[PBE0@PBE] B1 potassium chloride, under 8 GPa pressure: calculated band-gap energy = 8.3 eV; vs measured: KCl (Fm-3m) at ambient pressure: band gap = 8.4 eV (direct)
[PBE] fluorite-type lanthanum dihydride, biaxially strained by +1% in the (001) plane: calculated band-gap energy = 0.0 eV; vs measured: unstrained LaH2 (Fm-3m): band gap = 0 eV (a metal, no gap)